Computed values

1. beta-digallium triselenide, neutral vacancy on the Se sublattice (V_Se) (site 2 of 3), supercell size: 30 atoms: DFT-PBEsol calculated widest gap near the Fermi level 1.209 eV, calculated gap between filled and empty levels 1.209 eV; vs measured: undoped Ga2Se3 (β, Cc): band gap 1.98 eV (300 K, indirect, optical absorption)
2. trigonal GaAl₂N₃ [P3m1, No. 156], substitutional C impurity at the N site (C_N) (next to 4 Al), substituted fraction x = 1/12: PBE+D3 (remark: doubtful: the moment doesn't fit the electron count, so bands are partly filled on this k-mesh) calculated widest gap near the Fermi level 2.275 eV, calculated gap between filled and empty levels 0.000 eV; vs measured: GaAl2N3 (alloy, P63mc): band gap 4.87 eV (film, optical transmittance and reflectance)
3. ZrO2 [P42/nmc]: DFT-PBEsol calculated widest gap near the Fermi level 4.003 eV, calculated gap between filled and empty levels 4.003 eV; vs measured: band gap 5.8 eV (tetragonal)
4. trigonal Pb₆S₅Se [P-3m1, No. 164]: HSE06@PBE calculated widest gap near the Fermi level 0.624 eV, calculated gap between filled and empty levels 0.624 eV
5. monoclinic GeSi₂O₆ [C2, No. 5], substitutional Al impurity at the Ge site (Al_Ge), substituted fraction x = 1/4: DFT-PBE calculated widest gap near the Fermi level 4.447 eV, calculated gap between filled and empty levels 0.000 eV
6. tetragonal MgCdTe₂ [P-4m2, No. 115], neutral interstitial Te (Teᵢ), supercell size: 32 atoms: HSE06@PBE calculated widest gap near the Fermi level 1.955 eV, calculated gap between filled and empty levels 1.955 eV
7. rhombohedral Ge₃Si₃N₈ [R-3m, No. 166], substitutional S impurity at the N site (S_N) (next to 3 Ge and 1 Si), substituted fraction x = 1/16: revPBE+D3(BJ) calculated widest gap near the Fermi level 1.000 eV, calculated gap between filled and empty levels 0.000 eV
8. rhombohedral ScAlSb₂ [R3m, No. 160], substitutional Ca impurity at the Sc site (Ca_Sc), substituted fraction x = 1/7: DFT-PBE calculated widest gap near the Fermi level 0.797 eV, calculated gap between filled and empty levels 0.000 eV
9. sodalite-type tetracalcium trialuminate: HSE06@PBE calculated widest gap near the Fermi level 5.451 eV, calculated gap between filled and empty levels 5.451 eV
10. rhombohedral Pb₂SnTiO₆ [R3m, No. 160], substitutional In impurity at the Pb site (In_Pb) (site 2 of 2), substituted fraction x = 1/6: DFT-PBEsol (remark: doubtful) calculated widest gap near the Fermi level 0.723 eV
11. La4S3Te3 [Cm], Sb substituting for Te (site 3 of 3), 1 in 9: PBE+D3(BJ) calculated widest gap near the Fermi level 0.288 eV, calculated gap between filled and empty levels 0.104 eV
12. tetragonal YSc₂InN₄ [I-4m2, No. 119], neutral vacancy on the In sublattice (V_In), supercell size: 32 atoms: DFT-HSE06 calculated widest gap near the Fermi level 0.604 eV, calculated gap between filled and empty levels 0.000 eV